First-principles data

When monoclinic CuKGeS₃ [C2/c] is calculated with DFT-HSE06, the calculated smallest direct band-gap energy E_g,dir is 1.21 eV.

When WSb2O6 (P-1) is measured, the volume is 14.04 Å³/atom (295 K, diffraction). We ran DFT-HSE06 on WSb2O6 [Pc] and found that its atomic volume is 14.5 Å^3/atom.

When monoclinic BaSiP₂O₈ [C2/m] is calculated with DFT-r2SCAN, the ΔH_f is -2.83 eV atom⁻¹.

We ran DFT-r2SCAN on orthorhombic GaNi₂As [Pmc2₁] and found that its magnetization M is 0.00 μ_B/atom.